Computed values

1. ZrMoP in P-62m, +1.6% biaxial strain in the (0001) plane: optB88-vdW DOS(E$_{F}$) 0.418 states/eV per atom
2. Co1 Pd1 Pt1 Zn1 in Pmm2, +2% (100) biaxial strain: PBE DOS(E$_{F}$) 0.869 states/eV per atom, ⟨v$_{F}$⟩ 2.883 10⁵ m/s, spin polarization around the Fermi energy -68.56 %, largest on-site spin moment 2.013 μ_B, strain energy 10.31 meV/atom, mean in-plane normal stress in the tension-positive convention 5.762 GPa
3. hexagonal silver oxide in P$\bar{3}$m1: r2SCAN DOS(E$_{F}$) 0.623 states/eV per atom, ⟨v$_{F}$⟩ 3.748 10⁵ m/s
4. In1 La1 Pt1 Si2 in Pmm2, uniaxial [100] strain of +1%: PBE DOS(E$_{F}$) 0.376 states/eV per atom, strain energy 0.469 meV/atom, σ (uniaxial, tension positive) 0.721 GPa
5. Ba1 O2 S1 Sn1 in P4/mmm: PBE+D3(BJ) DOS(E$_{F}$) 0.135 states/eV per atom
6. As$_{2}$O$_{5}$ (arsenic pentoxide) in Cmmm: PBEsol DOS(E$_{F}$) 0.195 states/eV per atom
7. Al (aluminum) in Cmcm: LDA DOS(E$_{F}$) 0.398 states/eV per atom, ⟨v$_{F}$⟩ 12.41 10⁵ m/s, energy relative to the face-centred cubic (fcc) structure 89.00 meV/atom
8. MnTe (manganese telluride) in Fm$\bar{3}$m, +1.5% (111) biaxial strain: r2SCAN (remark: not the ground state) DOS(E$_{F}$) 0.360 states/eV per atom, ⟨v$_{F}$⟩ 6.258 10⁵ m/s, spin polarization around the Fermi energy 17.31 %, largest on-site spin moment 4.408 μ_B; vs experiment: unstrained MnTe (P63/mmc): ordered moment = 4.35 μB (single crystal, for Mn, single-crystal neutron diffraction at 90 K)
9. IrSe2 in P-3m1, +2.4% biaxial strain in the (0001) plane, other dimensions held: PBE+D3(BJ) DOS(E$_{F}$) 0.671 states/eV per atom, ⟨v$_{F}$⟩ 3.897 10⁵ m/s, strain energy 15.44 meV/atom, mean in-plane normal stress in the tension-positive convention 5.098 GPa
10. NbSiC2 in P63mc: rVV10 DOS(E$_{F}$) 0.466 states/eV per atom
11. Mn1 S2 Se2 Ti2 in C2/m: revPBE DOS(E$_{F}$) 0.434 states/eV per atom, spin polarization around the Fermi energy -45.88 %, largest on-site spin moment 3.497 μ_B
12. epsilon-manganese: PBE DOS(E$_{F}$) 1.361 states/eV per atom, ⟨v$_{F}$⟩ 3.308 10⁵ m/s
13. Se1 Te1 Zr1 in P3m1, under 2 GPa pressure: PBE DOS(E$_{F}$) 0.293 states/eV per atom, ⟨v$_{F}$⟩ 4.506 10⁵ m/s
14. Ag1 Ni2 Sn1 in Fm$\bar{3}$m, +2.4% (111) biaxial strain: PBE DOS(E$_{F}$) 0.614 states/eV per atom, ⟨v$_{F}$⟩ 5.853 10⁵ m/s, strain energy 12.14 meV/atom, mean in-plane normal stress in the tension-positive convention 5.365 GPa
15. C4 Ta3 Ti1 in Pmmm: optB86b-vdW (remark: doubtful: the k-mesh, or the interpolation on it, may be too coarse) DOS(E$_{F}$) 0.366 states/eV per atom
16. rock-salt vanadium carbide: PBE+SOC DOS(E$_{F}$) 0.535 states/eV per atom, ⟨v$_{F}$⟩ 4.906 10⁵ m/s
17. As3 Mg2 P1 Pb2 in R3m: PBE DOS(E$_{F}$) 0.099 states/eV per atom
18. Cd4 Sc1 in I4/m, uniaxial [001] strain of -2%: AM05 DOS(E$_{F}$) 0.549 states/eV per atom
19. CdSiS3, sheet: rev-vdW-DF2 DOS(E$_{F}$) 0.328 states/eV per atom
20. Mg3Ag in P63/mmc: r2SCAN (remark: doubtful: the k-mesh, or the interpolation on it, may be too coarse) DOS(E$_{F}$) 0.258 states/eV per atom
21. Rh1 Ru1 in P2/m: LDA DOS(E$_{F}$) 1.080 states/eV per atom
22. CaCu5-type LaCu$_{5}$: PBE DOS(E$_{F}$) 0.696 states/eV per atom
23. Ge2 In1 Sc1 Te5 in P3m1, +1% (0001) biaxial strain: PBE DOS(E$_{F}$) 0.096 states/eV per atom
24. gamma′-Fe$_{4}$C: LDA DOS(E$_{F}$) 1.188 states/eV per atom, spin polarization around the Fermi energy -81.02 %, largest on-site spin moment 3.036 μ_B
25. perovskite Sc$_{3}$AlN, at the lattice parameters of Sc$_{3}$InN: PBE DOS(E$_{F}$) 0.523 states/eV per atom
26. B2 VMn, -3% equibiaxial strain in (001), other strain components zero: PBE DOS(E$_{F}$) 0.307 states/eV per atom, ⟨v$_{F}$⟩ 5.706 10⁵ m/s, strain energy 44.23 meV/atom, mean in-plane normal stress in the tension-positive convention -20.96 GPa
27. Hf3 N5 Zr2 in C2/m, uniaxial [001] strain of -1.6%: PBEsol DOS(E$_{F}$) 0.301 states/eV per atom
28. Co1 Pd2 Si6 in Immm, at the lattice parameters of CoNi$_{2}$Si$_{6}$: LDA DOS(E$_{F}$) 0.119 states/eV per atom
29. rock-salt VO in Fm-3m: RPBE DOS(E$_{F}$) 1.299 states/eV per atom, ⟨v$_{F}$⟩ 4.010 10⁵ m/s
30. TaSnC2 in P-4m2: r2SCAN DOS(E$_{F}$) 0.379 states/eV per atom, ⟨v$_{F}$⟩ 5.529 10⁵ m/s
31. Al2 Si2 Y1 in P$\bar{3}$m1, under 6 GPa pressure: PBE DOS(E$_{F}$) 0.319 states/eV per atom
32. Re1 Se1 Te1 in R3m: LDA DOS(E$_{F}$) 0.825 states/eV per atom, ⟨v$_{F}$⟩ 3.387 10⁵ m/s